cubic Nb3Sn, +1.6% uniaxial strain along [001] by DFT-PBEsol -> DOS near EF (about ±0.2 eV) 1.294 states/eV per atom, ΔE vs. the undeformed cell -0.581 meV atom⁻¹, uniaxial normal stress (compression negative) 1.696 GPa
GaSb4P2As3 [Imm2] by vdW-DF-cx -> DOS near EF (about ±0.2 eV) 0.327 states/eV per atom
MnCuF6 [R-3] by DFT (LDA) (remark: not the ground state; doubtful: the cell isn't fully relaxed) -> DOS near EF (about ±0.2 eV) 0.702 states/eV per atom, spin polarization around the Fermi energy -35.45 %, maximum spin magnetic moment on a single atom 2.554 μ_B
PrAuSi [P63mc] by PBEsol+SOC -> DOS near EF (about ±0.2 eV) 2.422 states/eV per atom, maximum spin magnetic moment on a single atom 1.890 μ_B, largest single-atom μ_orb (magnitude) 1.662 μ_B
Heusler NbCo2Al, +4.5% shear strain between [001] and [110] by r2SCAN+rVV10 -> DOS near EF (about ±0.2 eV) 0.214 states/eV per atom, Fermi velocity averaged over the Fermi surface 4.472 10⁵ m/s, spin polarization around the Fermi energy 99.94 %, maximum spin magnetic moment on a single atom 1.185 μ_B, ΔE vs. the undeformed cell 11.30 meV atom⁻¹, shear stress 6.201 GPa [experimental value: unstrained NbCo2Al (Fm-3m): ordered moment = 0.67 μB (for Co)]
La7In [Fm-3m] by HISS -> DOS near EF (about ±0.2 eV) 1.172 states/eV per atom, G_VRH 12.17 GPa, E_Hill 31.85 GPa, C11 34.70 GPa, C12 24.29 GPa, C44 21.23 GPa
TiCo2Si [Fm-3m] by DFT-HSE06 -> DOS near EF (about ±0.2 eV) 0.129 states/eV per atom, spin polarization around the Fermi energy 100 %, maximum spin magnetic moment on a single atom 1.385 μ_B
Sc3CoAl3Si2 [P-62m] by DFT (LDA) -> DOS near EF (about ±0.2 eV) 0.326 states/eV per atom
TaNi2Si2 [I4/mmm] by DFT-HSE06 -> DOS near EF (about ±0.2 eV) 0.260 states/eV per atom
LaAg2Al2 [I4/mmm], +1.5% biaxial strain in the (110) plane, other dimensions held by DFT-HSE06 -> DOS near EF (about ±0.2 eV) 0.467 states/eV per atom, ΔE vs. the undeformed cell 5.216 meV atom⁻¹, avg. in-plane stress (+ = tension) 2.422 GPa
inverse Heusler Mn2RuSn [F-43m], -1% biaxial strain in the (111) plane by HISS -> DOS near EF (about ±0.2 eV) 0.290 states/eV per atom, spin polarization around the Fermi energy 42.12 %, maximum spin magnetic moment on a single atom 4.290 μ_B
CaPdAlSi2 [I-4m2], +3.6% biaxial strain in the (100) plane by DFT-PBEsol -> DOS near EF (about ±0.2 eV) 0.220 states/eV per atom, ΔE vs. the undeformed cell 26.43 meV atom⁻¹, avg. in-plane stress (+ = tension) 6.618 GPa
Ir2CuAl [P4mm], on the lattice of Ag2CuAl by DFT-r2SCAN -> DOS near EF (about ±0.2 eV) 0.867 states/eV per atom, Fermi velocity averaged over the Fermi surface 3.150 10⁵ m/s, ħω_p (directional average) 4.631 eV, basal-plane Drude plasma energy ħω_p 5.281 eV, intraband plasma frequency ωp (E ∥ c) 2.928 eV, orientationally averaged ρλ figure of merit 9.837 10⁻¹⁶ Ω m²
Mg2TeH2 [I4/mmm] by r2SCAN-L -> DOS near EF (about ±0.2 eV) 0.123 states/eV per atom
SbAlNP [P2221] by MGGAC -> DOS near EF (about ±0.2 eV) 0.108 states/eV per atom
NiSn [P63/mmc] by LDA (VWN) -> DOS near EF (about ±0.2 eV) 0.529 states/eV per atom, Fermi velocity averaged over the Fermi surface 6.971 10⁵ m/s
MgTi2Rh3 [P4/mmm] by DFT-r2SCAN -> DOS near EF (about ±0.2 eV) 0.693 states/eV per atom, ħω_p (directional average) 3.501 eV, basal-plane Drude plasma energy ħω_p 4.037 eV, intraband plasma frequency ωp (E ∥ c) 2.040 eV, orientationally averaged ρλ figure of merit 14.73 10⁻¹⁶ Ω m², resistivity–mean free path product in the basal plane 10.99 10⁻¹⁶ Ω m²
FeP [Cmcm] by r2SCAN+SOC -> DOS near EF (about ±0.2 eV) 0.577 states/eV per atom, Fermi velocity averaged over the Fermi surface 3.565 10⁵ m/s
NiGaF6 [R-3] by SCAN+rVV10 -> DOS near EF (about ±0.2 eV) 0.483 states/eV per atom, spin polarization around the Fermi energy 100 %
Ta2ZrVN4 [P4mm] by DFT-r2SCAN (remark: not the ground state; doubtful) -> DOS near EF (about ±0.2 eV) 0.494 states/eV per atom
TaNiP [P63/mmc] by DFT (LDA) -> DOS near EF (about ±0.2 eV) 0.333 states/eV per atom
FeNi2Te4 [C2/m], +3% biaxial strain in the (001) plane by DFT-PBEsol -> DOS near EF (about ±0.2 eV) 0.869 states/eV per atom, ΔE vs. the undeformed cell 18.22 meV atom⁻¹, avg. in-plane stress (+ = tension) 4.804 GPa
YCu2Al3 [P6/mmm], +4.5% shear strain between [0001] and [11-20] by DFT-PBEsol -> DOS near EF (about ±0.2 eV) 0.270 states/eV per atom, ΔE vs. the undeformed cell 8.584 meV atom⁻¹, shear stress 3.750 GPa
TiRh5 [Cmmm] by DFT-HSE06 -> DOS near EF (about ±0.2 eV) 0.660 states/eV per atom, G_VRH 148.1 GPa, E_Hill 375.2 GPa, polycrystalline Poisson's ratio ν (Hill average) 0.267, longitudinal sound speed in the polycrystalline material 6.401 km s⁻¹, transverse elastic wave velocity in the polycrystal 3.611 km s⁻¹
TaMo5 [Cmmm] by rVV10 -> DOS near EF (about ±0.2 eV) 0.508 states/eV per atom
ZrIn2Ga [I4/mmm] by DFT-PBEsol -> DOS near EF (about ±0.2 eV) 0.307 states/eV per atom, Fermi velocity averaged over the Fermi surface 7.078 10⁵ m/s, G_VRH 63.61 GPa, E_Hill 156.2 GPa, C11 162.0 GPa, C12 89.81 GPa
Nb [Fddd], at 3 GPa by optB88-vdW -> DOS near EF (about ±0.2 eV) 1.107 states/eV per atom, Fermi velocity averaged over the Fermi surface 5.664 10⁵ m/s
Cu [Fm-3m], +2% uniaxial strain along [110], other dimensions held by DFT-r2SCAN -> DOS near EF (about ±0.2 eV) 0.289 states/eV per atom, Fermi velocity averaged over the Fermi surface 11.34 10⁵ m/s, ħω_p (directional average) 9.155 eV, orientationally averaged ρλ figure of merit 6.689 10⁻¹⁶ Ω m², ΔE vs. the undeformed cell 3.499 meV atom⁻¹, uniaxial normal stress (compression negative) 4.806 GPa [experimental value: unstrained Cu (Fm-3m): plasma energy = 8.8 eV (Drude fit to optical data)]
Y2PdTe [R3m] by OFR2 -> DOS near EF (about ±0.2 eV) 0.399 states/eV per atom, Fermi velocity averaged over the Fermi surface 3.173 10⁵ m/s
Ni6In2N [Fm-3m] by DFT-PBEsol (remark: doubtful: the average over energy may be far from the value at the Fermi level itself, and can even change the other way) -> DOS near EF (about ±0.2 eV) 0.661 states/eV per atom
SrIrZn2 [R3m], -3% biaxial strain in the (0001) plane by DFT-r2SCAN -> DOS near EF (about ±0.2 eV) 0.413 states/eV per atom, Fermi velocity averaged over the Fermi surface 4.325 10⁵ m/s, ΔE vs. the undeformed cell 28.77 meV atom⁻¹, avg. in-plane stress (+ = tension) -6.883 GPa
MnGaAl [P42/mmc] by DFT-PBEsol -> DOS near EF (about ±0.2 eV) 0.482 states/eV per atom, spin polarization around the Fermi energy -1.02 %, G_VRH 76.16 GPa, E_Hill 186.8 GPa, C11 251.0 GPa, C12 2.95 GPa